DFT results

monoclinic YAgCsCl6 (space group C2) | r2SCAN+rVV10 | volume 34 Å³/atom
rhombohedral InCe3Tl4S8 (space group R-3m) | r2SCAN+rVV10 | volume 27 Å³/atom
orthorhombic CrEr3S6 (space group Pnnm) | r²SCAN | volume 20 Å³/atom; vs experiment: volume 19.48 Å³/atom (293 K, diffraction)
tetragonal CoK2CsO2 (space group I4/mmm) | r²SCAN | volume 22 Å³/atom
triclinic Ag2PHSe4 (space group P1) | r²SCAN | volume 23 Å³/atom
triclinic C10H11NOS (space group P-1) | r2SCAN+rVV10 | volume 9 Å³/atom; vs experiment: volume 9.58 Å³/atom (298 K, diffraction)
orthorhombic cadmium telluride (space group Pbca) | r2SCAN+rVV10 | volume 35 Å³/atom; vs experiment: CdTe (F-43m): volume 34.01 Å³/atom (diffraction)
cubic PaIn3F8 (space group Pm-3m) | r²SCAN | volume 19 Å³/atom
monoclinic Fe12Mg2P7 (space group Pm) | r²SCAN | volume 12 Å³/atom
Na2ReN3 (space group Cmc21) | r²SCAN | volume 16 Å³/atom
Rb2(H3PO4)(SeO4) (space group Pc) | r²SCAN | volume 15 Å³/atom
monoclinic AuCs4HCl2 (space group P2/m) | r2SCAN+rVV10 | volume 41 Å³/atom
tetragonal PdCo2Hf2 (space group P4/mbm) | r²SCAN | volume 16 Å³/atom
orthorhombic Bi4PtPdSr2 (space group Amm2) | r2SCAN+rVV10 | volume 29 Å³/atom
orthorhombic Hf8NiTe6 (space group Pmmn) | r²SCAN | volume 25 Å³/atom
rhombohedral zinc chloroborate boracite | r²SCAN | volume 9 Å³/atom